Computed values

- RuNi2Cu (space group P-6m2): HSE06 hybrid DFT density of states within about 0.4 eV of the Fermi level 0.629 states/eV per atom
- PdPS (space group Pbcn), freestanding sheet, 1 ML: rVV10 theoretical band gap 1.13 eV [measured: bulk PdPS (Pbcn): optical gap 1.38 eV (single crystal, 298 K, optical transmission)]
- TaV₃Mo₄ (space group Pmmm): r2SCAN meta-GGA density of states within about 0.4 eV of the Fermi level 0.813 states/eV per atom
- Hf2NbGa, (110) film, about 7 Å thick, with In for the outermost Ga: v2-sregTM density of states within about 0.2 eV of the Fermi level 0.977 states/eV per atom
- Fe₅Co₃B₈ (space group Pm), neutral Fe monovacancy (V_Fe) (site 3 of 5), 32-atom host supercell: r²SCAN+rVV10 density of states within about 0.4 eV of the Fermi level 0.480 states/eV per atom, spin polarisation near the Fermi level -25.50 %, net spin moment of the cell 13.57 μB, largest spin moment on one atom 1.967 μB
- HfZr2Tl6Ga3 (space group Fmmm): HSE06 hybrid DFT density of states within about 0.4 eV of the Fermi level 0.291 states/eV per atom, highest zone-centre vibration of the computed cell 175.7 cm⁻¹, energy of mixing from ZrTl2Ga and HfTl2Ga in the I4/mmm structure -0.502 meV/atom
- Cd4ZnSe4S (space group P1): r2SCAN meta-GGA volume 26.8 Å³ per atom
- WPd₅Cu₄ (space group P4/mmm), (101) slab, 11.0 Å thin film: LDA (VWN) density of states within about 0.2 eV of the Fermi level 0.689 states/eV per atom
- Ga4Al3P4As3 (space group Imm2), neutral P vacancy (site 1 of 4), 28-atom cell, from the pure elements: r2SCAN meta-GGA formation energy 4.54 eV
- SrBe₂N₂ (space group I4/mcm), (100) slab, 11.2 Å thin film: optB86b-vdW theoretical smallest direct gap 1.771 eV
- KNaMoO₂F₄ (space group P4/nmm), (100) slab, 6.0 Å thin film: BEEF-vdW ionization potential 7.50 eV
- Ti₃Mo₂Al (space group P4/mmm): PET-OMat-S (machine-learned potential) elastic constant C11 194.3 GPa, elastic constant C12 122.1 GPa, elastic constant C13 102.4 GPa, elastic constant C33 187.8 GPa, elastic constant C44 -0.82 GPa
- ScAl₂ (space group P6₃/mmc), (10-10) slab, 4.6 Å thin film: DFT (PBEsol) surface energy 1.41 J/m²
- La2Rh, (11-20) film, about 8 Å thick, with Ce for the outermost La: DFT (PBEsol) density of states within about 0.2 eV of the Fermi level 3.147 states/eV per atom, spin polarisation near the Fermi level 60.44 %, largest spin moment on one atom 0.861 μB
- GaBP₂ (space group Cmmm): DFT (PBEsol) volume 16.4 Å³ per atom
- CrSCl (space group Pmmn): LDA+U largest spin moment on one atom 3.117 μB
- La₆Al₇ (space group R-3m): PET-OMAD-S (machine-learned potential) lowest optical phonon at the zone centre (negative if imaginary) 36.51 cm⁻¹
- CrAs₂ (space group Cmc2₁), (110) slab, 8.8 Å thin film: rMS-RPBEl largest spin moment on one atom 3.261 μB
- Cs3MnCl5 (space group I4/mcm), neutral Cl interstitial, 36-atom cell, from the pure elements: HSE06 hybrid DFT (remark: doubtful: it includes the strain energy of another functional's geometry) formation energy 0.35 eV
- TiMoAlN (space group P-3m1), substitutional C impurity at the N site (C_N) (next to 6 Mo), 1 of 8 replaced: HSEsol+SOC density of states within about 0.4 eV of the Fermi level 0.420 states/eV per atom
- Li2MgSi (space group F-43m), neutral Li vacancy (next to 4 Li and 4 Mg), 64-atom cell: LAK largest spin moment on one atom 0.034 μB
- Cs4TlCl5 (space group I4), neutral Tl interstitial, 40-atom cell: CAM-B3LYP theoretical gap between filled and empty levels 3.689 eV, net spin moment of the cell 1 μB, largest spin moment on one atom 0.145 μB
- Zr₂Rh₂In (space group P4/mbm), neutral Rh-on-In antisite (Rh_In), relative to the pure elements, supercell of 30 atoms: DFT (PBEsol) (remark: doubtful) formation energy 0.48 eV
- NiGe (space group P4/nmm), (001) slab, 9.6 Å thin film: r²SCAN+rVV10 (remark: doubtful: the k-mesh, or the interpolation on it, may be too coarse) work function 4.77 eV
- Cd₃Zn₂Se₄Te (space group Imm2), neutral Te-on-Cd antisite (Te_Cd) (next to 2 Se and 2 Te), relative to the pure elements, supercell of 30 atoms: DFT (PBEsol) (remark: doubtful: it relaxed to a cell whose proportions differ from the given one's by over 8%) formation energy 2.19 eV
- NiTi (space group P31m): r2SCAN meta-GGA volume 13.3 Å³ per atom [measured: NiTi (P21/m): volume 13.73 Å³/atom (diffraction)]
- HfNb4N5 (space group I4/m), C substituting for N (next to 2 Hf and 4 Nb), 1 in 20: TM density of states within about 0.4 eV of the Fermi level 0.319 states/eV per atom
- GaAlAsSb (space group Pmm2), (010) slab, 18.8 Å thin film: DFT (PBEsol) ionization potential 4.70 eV
- ZrPtIn₅ (space group P4/mmm), neutral interstitial In (Inᵢ), relative to the pure elements, supercell of 28 atoms: r2SCAN meta-GGA formation energy 2.42 eV
- D022 TiAl₃ (space group I4/mmm), substitutional Mo impurity at the Al site (Mo_Al) (site 2 of 2), 1 of 27 replaced: r²SCAN+SOC (remark: doubtful: it includes the strain energy of another functional's geometry) substitution energy 1.35 eV
- Nb8Zr (space group C2/m): r2SCAN meta-GGA volume 18.5 Å³ per atom
- CsScMnBr₆ (space group P312), (11-20) slab, 13.6 Å thin film: DFT (PBEsol) surface energy 0.14 J/m²